First-principles data

| compound | space group | case | measured | functional | remark | result |
|---|---|---|---|---|---|---|
| Au4AlGa3O8 | P-3m1 | - | - | MACE-MPA-0 (machine-learned potential) | - | elastic constant C44 33.43 GPa; Poisson's ratio (Hill average) 0.332; longitudinal speed of sound in a polycrystal 4.681 km/s; transverse speed of sound in a polycrystal 2.350 km/s; elastic Debye temperature 339.6 K |
| Ti2ZnSn | Pmmm | at a pressure of 4.5 GPa | - | r²SCAN+rVV10 | - | volume 16.4 Å³ per atom |
| CSi3 | C2/m | - | - | DFT-PBEsol | - | volume 14.6 Å³ per atom |
| MnSe | P63/mmc | uniaxial [0001] strain of +1% | - | PET-OMat-S (machine-learned potential) | - | lowest optical phonon at the zone centre (negative if imaginary) 124.4 cm⁻¹ |
| BaFe2SnO6 | R3 | - | - | r²SCAN+rVV10 | - | largest spin moment on one atom 3.965 μB |
| CrCl3 | - | 2D sheet, under an in-plane biaxial strain of +3% | - | PBEsol+U | - | theoretical band gap 2.71 eV |
| V2S3Se | P-6m2 | P-6m2 order with 20% unlike pairs | - | DFT-r2SCAN | - | net moment 0.31 μB per atom |
| Na2TaNbO6 | R3 | - | - | DFT-PBE | - | mean electron mass 0.73 electron masses |
| Ru4GeSi3 | R3 | under biaxial strain of +1.5% in the (0001) plane, other dimensions fixed | - | PET-OMat-S (machine-learned potential) | - | energy relative to the unstrained cell 8.237 meV/atom; mean in-plane stress, positive in tension 6.253 GPa |
| corundum-type In2O3 | R-3c | +2% biaxial strain in the (11-20) plane | unstrained In2O3 (R-3c): volume = 12.61 Å³/atom (diffraction) | PET-OMat-S+D3(BJ) (machine-learned potential) | - | volume 13.3 Å³ per atom |
| Ga2AlPAs2 | P3m1 | +2.4% uniaxial strain along [0001], other dimensions held | - | DFT-PBE | - | theoretical band gap 0.61 eV |
| BaHgO2 | R-3m | - | BaHgO2 (P6322): volume = 20.59 Å³/atom (diffraction) | DFT-PBEsol | doubtful | volume 23.3 Å³ per atom |
| MgZnAl4O8 | F-43m | under biaxial strain of -0.75% in the (111) plane | - | HSE06@PBE | - | theoretical smallest direct gap 6.452 eV |
| BiVAs2Br2 | Pmm2 | - | - | PBE+D3(BJ) | - | net moment 0.00 μB per atom |
| YCoWO6 | P-31c | - | - | PBE+U | - | volume 12.1 Å³ per atom |
| InGa5N6 | Cm | - | - | DFT-PBEsol | - | shortest distance from N to its first shell of neighbours 1.919 Å; longest distance from N to its first shell of neighbours 2.120 Å |
| Cu2Cl3 | R-3c | - | - | SevenNet-l3i5 (machine-learned potential) | - | lowest optical phonon at the zone centre (negative if imaginary) -45.84 cm⁻¹ |
| Sn2Ge3SiN8 | Pm | under biaxial strain of +2% in the (001) plane | - | GLLB-SC | - | mean electron mass 0.22 electron masses |
| SnSi3 | R3m | under biaxial strain of +1.5% in the (0001) plane | - | DFT-PBEsol | - | volume 23.9 Å³ per atom |
| GaVO4 | Cmmm | - | - | SevenNet-l3i5 (machine-learned potential) | - | shear modulus (Hill average) 76.13 GPa; Young's modulus (Hill average) 199.4 GPa |
| CrVTe4 | P2/m | applied [010]–[001] shear of +5.4% | - | rev-vdW-DF2 | - | mean distance to the nearest neighbour 2.676 Å; shortest distance from V to its first shell of neighbours 2.689 Å; longest distance from V to its first shell of neighbours 2.725 Å |
| Na2Au2TeSe | P4mm | - | - | PET-MAD-S 1.6 (machine-learned potential) | without LO-TO splitting | top optical phonon 163 cm⁻¹ |
| cubic BaTiO3 | Pm-3m | +1.6% biaxial strain in the (001) plane, other dimensions held | - | DFT-PBE | - | energy relative to the unstrained cell 6.716 meV/atom; mean in-plane stress, positive in tension 5.604 GPa |
| CaO2 | I4/mmm | - | - | DFT-PBEsol | - | mean electron mass 1.37 electron masses |